DFT results

[DFT-HSE06] SnCr₃ (Pm3̄n), on the lattice of Cr3Al: magnetic moment per atom = 0.0 μ_B/atom
[DFT-HSE06] KCrS2O8 (P-3): magnetic moment per atom = 0.2 μ_B/atom; vs experimental value: saturation moment per atom 0.25 μB (powder, 1.8 K, magnetisation against field)
[DFT-PBEsol] Ni₆CoMn (Pmm2), +1.5% uniaxial strain along [001], other dimensions held: magnetic moment per atom = 1.1 μ_B/atom
[DFT-PBEsol] CoAl₂Nb (I4/mmm), spins ferromagnetic: magnetic moment per atom = 0.2 μ_B/atom
[DFT-PBEsol] Pt7Ni4 (P-1), -1% biaxial strain in the (010) plane: magnetic moment per atom = 0.4 μ_B/atom
[LDA+U] C4H16Cl4FeN2 (P21/c), at 1.5 GPa: magnetic moment per atom = 0.1 μ_B/atom
[DFT (LDA)] SnVW₂Se₈ (P3m1): magnetic moment per atom = 0.1 μ_B/atom
[DFT-PBEsol] Fe₂ZrB₄ (Immm): magnetic moment per atom = 0.3 μ_B/atom
[vdW-DF2] Ni₅Ge (C2/m): magnetic moment per atom = 0.1 μ_B/atom
[r2SCAN+SOC] UCs₂Cl₆ (P3̄m1): magnetic moment per atom = 0.2 μ_B/atom
[vdW-DF-C09] C₁₂H₂₀CoN₂O₁₂ (C2/m), at 0.5 GPa: magnetic moment per atom = 0.1 μ_B/atom
[DFT-PBEsol] Pt₆MnTiSc₄ (P3̄m1): magnetic moment per atom = 0.3 μ_B/atom
[DFT-r2SCAN] Cr₂OTeBr₂ (Pmmn), at 1 GPa: magnetic moment per atom = 1.1 μ_B/atom
[HLE17] CuFeAs₂O₆ (R3) (remark: doubtful): magnetic moment per atom = 0.3 μ_B/atom
[DFT-HSE06] Au₅Fe₂Si (Pbam) (remark: not the ground state): magnetic moment per atom = 0.8 μ_B/atom
[vdW-DF2] Mn₃MgSe₂Te₂ (P3m1): magnetic moment per atom = 1.9 μ_B/atom
[DFT-PBEsol] PtCo₈ (I4/mmm), +0.5% uniaxial strain along [110]: magnetic moment per atom = 1.5 μ_B/atom
[SCAN+rVV10] L12 Fe₃Ge, spins parallel: magnetic moment per atom = 1.9 μ_B/atom; vs experimental value: Fe3Ge (cubic, Pm-3m): saturation moment per atom 1.65 μB
[OFR2] Co₃Ag₃Mo₂ (Amm2), +3% uniaxial strain along [010]: magnetic moment per atom = 0.4 μ_B/atom
[HSE03] Ni₃SrO₄ (Pm3̄n), on the lattice of CaNi3O4: magnetic moment per atom = 0.0 μ_B/atom
[DFT-HSE06] ZnCoSr₃O₆ (R3̄c), spins alternating (0001) planes: magnetic moment per atom = 0.0 μ_B/atom
[PBEsol+SOC] CuPdCo₄ (P6̄), -0.8% uniaxial strain along [11-20]: magnetic moment per atom = 1.2 μ_B/atom
[DFT-r2SCAN] FeNi2Te4 (C2/m): magnetic moment per atom = 0.2 μ_B/atom
[TM] Ni₃Pt₂Mn (Pmmm), at 4 GPa: magnetic moment per atom = 1.0 μ_B/atom
[MGGAC] Zn₂Mn₂N (P4/mmm) (remark: doubtful): magnetic moment per atom = 1.4 μ_B/atom
[PBEsol+SOC] PtCo₄Si₅ (P4/m): magnetic moment per atom = 0.1 μ_B/atom
[HSEsol] Co₂MnCrZr₂ (Cmcm), -1.5% biaxial strain in the (100) plane: magnetic moment per atom = 0.8 μ_B/atom
[DFT-r2SCAN] Mn₃CdSe₂Te₂ (R3m), at 1.5 GPa (remark: not the ground state): magnetic moment per atom = 1.9 μ_B/atom
[DFT-HSE06] CaMn2O3 (Cmmm): magnetic moment per atom = 1.5 μ_B/atom
[DFT-PBEsol] CrRaS₂ (P4/nmm), spins alternating (100) planes: magnetic moment per atom = 0.0 μ_B/atom
[OFR2] Hg₅Cu₄Mn (P4/mmm): magnetic moment per atom = 0.4 μ_B/atom
[DFT-r2SCAN] NiOF₃ (C2/m), -2.4% uniaxial strain along [010], other dimensions held: magnetic moment per atom = 0.4 μ_B/atom